Compound & Space group & Theory & Result & experimental value \\
\hline
CsV2OS2 & P4/mmm & DFT-r2SCAN & theoretical band gap E$_g$ 0.00 eV & - \\
rock-salt CaSe & Fm-3m & r2SCAN+rVV10 & formation enthalpy -2.34 eV per atom & formation enthalpy -368.2 kJ/mol (single crystal, 298 K) \\
lanthanum ruthenium silicide (LaRuSi$_3$) & I4mm & DFT-r2SCAN & atomic volume 18.1 Å^3/atom & - \\
calcium platinum oxide (Ca$_2$PtO$_4$) & Pbam & DFT-r2SCAN & net magnetization 0.00 μB per atom & - \\
InLiP$_2$Se$_6$ & C2 & vdW-DF-cx & density 4.56 g/cm^3; formation energy with respect to competing phases -58 meV per atom & - \\
lanthanum nickel manganese oxide (La$_2$NiMnO$_6$) & Fm-3m & r2SCAN+U & net magnetization 0.50 μB per atom & La2NiMnO6 (B-site ordered monoclinic double perovskite, P21/c): saturation moment per atom 0.425 μB (ceramic, 10 K, SQUID-VSM magnetometry) \\
barium praseodymium nickel oxide (BaPr$_2$NiO$_5$) & Immm & r2SCAN+U & degree of spin polarisation of a current flowing in the best direction 0.0 %; largest altermagnetic band splitting 0.00 eV; avg. altermagnetic splitting ΔE$_{avg}$ 0.000 eV & - \\
Sr5NbN5 & Pbcm & DFT-HSE06 & theoretical smallest direct band-gap energy E$_g$,dir 1.52 eV; density 4.66 g/cm^3; formation energy with respect to competing phases 104 meV per atom & - \\